Calculated properties

Experiment gives undoped LiF (Fm-3m) a band gap of 14.2 eV. At the LDA level, a neutral Li interstitial in LiF in Fm-3m (54-atom cell) shows a theoretical width of the largest electronic gap close to E_F of 8.883 eV and a theoretical HOMO-LUMO energy gap ΔE_HL of 0.000 eV.
At the LDA level, the (110) surface of Cu in Fm-3m (18.9 Å film) shows a density of electronic states g(E) within roughly 0.2 eV on either side of the Fermi level of 0.292 states/eV per atom.
According to PBE, a neutral vacancy on the As sublattice (V_{As}) (site 2 of 2) in ordered InP0.6As0.4 in Cm (supercell of 30 atoms) (remark: doubtful) has a net μ_spin per cell of 0.031 μB and a maximum spin magnetic moment on a single atom of 0.003 μB.
At the rev-vdW-DF2 level, the (010) surface of TiSnO4 in Cmmm (10.1 Å film) shows a theoretical E_gap of 1.47 eV.
At the SCAN level, a neutral Mo vacancy in HfMoN2 in P-6m2 (32-atom cell, from the pure elements) (remark: doubtful: it includes the strain energy of another functional's geometry) shows a defect formation enthalpy ΔH_f of -0.36 eV.
According to PBE, the (100) NaFeAs surface in P4/nmm (slab thickness = 7.9 Å) has a net magnetization of 0.42 Bohr magnetons per atom.
At the PBEsol level, the (010) surface of NbWGeSi3 in Amm2 (6.9 Å film) shows a surface formation energy of 2.26 J/m2.
According to rev-vdW-DF2, a neutral Ge-on-Si antisite (site 3 of 7) in GeSi7C4 in P3m1 (36-atom cell) has a density of electronic states g(E) within roughly 0.4 eV on either side of the Fermi level of 0.191 states/eV per atom.